According to DFT-r2SCAN, monoclinic V3Co7 (C2/m, no. 12) has a density of states at the Fermi level of 0.69 per eV per atom.
According to DFT-r2SCAN, ScZrTi2As2 (I4mm) has a magnetic moment of 0.0 Bohr magnetons per atom.
At the r²SCAN+U level, orthorhombic Sr3AcMn2O8 (Amm2, no. 38) shows a density of states at the Fermi level of 0.046 per eV per atom.
At the DFT-r2SCAN level, hexagonal HfBeSi (P63/mmc, no. 194) shows a Hf-5d N(EF) per eV per Hf atom of 0.24 and a Si-3p N(EF) per eV per Si atom of 0.039.
At the DFT-r2SCAN level, tetragonal BaIrGe3 (I4mm, no. 107) shows an unscreened plasma energy of the conduction electrons of 3.91 eV, a lowest principal unscreened plasma frequency of 3.63 eV, a lowest plasmon energy of 14.71 eV, a plasmonic FOM (−Re ε/Im ε) at 633 nm of 0.41, an αs (opaque sample) of 43 % and a T_lum (film thickness 10 nm) of 36 %.
At the DFT-r2SCAN level, trigonal Zr2Ni4GaSb (P-3m1, no. 164) shows a N(EF) including spin-orbit coupling of 0.55 per eV per atom.
According to DFT-r2SCAN, cubic Ba2PtInO6 (Fm-3m, no. 225) has a reflectivity (450 nm) of 20 %, a reflectivity (550 nm) of 14 %, a reflectivity (633 nm) of 16 % and a reflectivity (650 nm) of 17 %.
According to DFT-r2SCAN, hexagonal KPb2 (P63/mmc, no. 194) (remark: metallic, and in good metals electrons carry most of the heat) has a ratio of bulk to shear moduli (K/G) of 2.06, a longitudinal sound velocity of 2.43 km s⁻¹, a shear wave velocity of 1.32 km s⁻¹, an average speed of sound of 1.47 km s⁻¹, a T_Debye of 134 K and a minimum lattice thermal conductivity of 0.26 W/mK.
According to r²SCAN+rVV10, cubic Cs2TiI6 (Fm-3m, no. 225) has a volume per atom of 41 Å3/atom.
At the DFT-r2SCAN level, tetragonal La2Rh3AgSb4 (P-4m2, no. 115) shows a silver 4d occupation number per atom of 9.8, an occupied Ag 4d band center relative to the Fermi level of -5.50 eV, an antimony 5s occupation number per atom of 1.5, an occupied Sb 5s band center relative to the Fermi level of -10.10 eV, an antimony 5p occupation number per atom of 3.4 and an occupied Sb 5p band center relative to the Fermi level of -3.66 eV.
At the DFT-r2SCAN level, Sc2GeS4 (Pnma) shows a main component Vzz of the EFG tensor at Ge of -14.2 ×10²¹ V/m², an asymmetry parameter of the electric field gradient at Ge of 0.06, an absolute value of the nuclear quadrupole coupling constant of germanium of 67.2 MHz and a max. NQR freq. (Ge) of 11.2 MHz.
According to DFT-r2SCAN, CaMn2Si2 (I4/mmm) has an imaginary part of the interband dielectric function at 3 eV of 12 and an imaginary part of the interband dielectric function at 5 eV of 8.6.
According to DFT-r2SCAN, orthorhombic PtAgAu2 (Cmmm, no. 65) has a closest Ag–Au contact distance of 2.85 Å and a closest Pt–Au contact distance of 2.85 Å.
At the DFT-r2SCAN level, Ba3Ca3Cr2N8 (P212121) shows a volume per atom of 17 Å3/atom.
According to DFT-r2SCAN, Li2EuSiO4 (P3121) has an in-plane electron effective mass m*ab of 0.66 m_e and an effective electron mass in the c direction of 0.71 m_e.
At the r²SCAN+rVV10 level, C4N5S3 (P-1) shows an energy above hull (E_hull) of 361 meV per atom, a cohesion energy of 5.00 eV/atom and a ρ_calc of 2.18 g/cm^3.
According to DFT-r2SCAN, trigonal LaMg5P4 (P-3m1, no. 164) (remark: metallic, and in good metals electrons carry most of the heat) has a ratio of bulk to shear moduli (K/G) of 1.88, a longitudinal sound velocity of 6.21 km s⁻¹, a shear wave velocity of 3.46 km s⁻¹, an average speed of sound of 3.86 km s⁻¹, a T_Debye of 417 K and a minimum lattice thermal conductivity of 0.96 W/mK.
According to r²SCAN+rVV10, orthorhombic CsLi2P (Pmmn, no. 59) has an energy separation ΔE to the next valence band of 0.14 eV.
At the DFT-r2SCAN level, orthorhombic HoPtGe (Pnma, no. 62) shows a modulus of elasticity in shear of 60.6 GPa, a Young modulus of 158 GPa, a negative ratio of transverse to axial strain of 0.31, a ρ_calc of 12.6 g/cm^3, a bulk modulus of 134 GPa and a Ranganathan–Ostoja-Starzewski anisotropy index of 0.32.
According to DFT-r2SCAN, tetragonal Ti3InAl2 (P4/mmm, no. 123) has a modulus of elasticity in shear of 73.0 GPa, a Young modulus of 181 GPa, a negative ratio of transverse to axial strain of 0.24, a ρ_calc of 5.08 g/cm^3, a bulk modulus of 116 GPa and a Ranganathan–Ostoja-Starzewski anisotropy index of 0.51.
At the DFT-r2SCAN level, hexagonal Y(OH)3 shows an yttrium 4d occupation number per atom of 1.1, a mean energy of the filled yttrium 4d states measured from the valence band edge of -2.82 eV, an oxygen 2p occupation number per atom of 5.0, a mean energy of the filled oxygen 2p states measured from the valence band edge of -2.52 eV, a hydrogen 1s occupation number per atom of 0.3 and a mean energy of the filled hydrogen 1s states measured from the valence band edge of -5.32 eV.
In experiments on LiFeBO3 (P21/c), the volume is 9.70 Å³/atom (293 K, diffraction). According to r²SCAN+U, triclinic LiFeBO3 (P1, no. 1) has a volume per atom of 10 Å3/atom.
At the DFT-r2SCAN level, orthorhombic Y7SbS5 (Cmcm, no. 63) shows a main component Vzz of the EFG tensor at Sb of -14.1 ×10²¹ V/m², an asymmetry parameter of the electric field gradient at Sb of 0.66, an absolute value of the nuclear quadrupole coupling constant of antimony of 185 MHz and a max. NQR freq. (Sb) of 51.9 MHz.
At the DFT-HSE06 level, C6H3Br3N2 (Pca21) shows a calculated electronic band gap of 4.7 eV.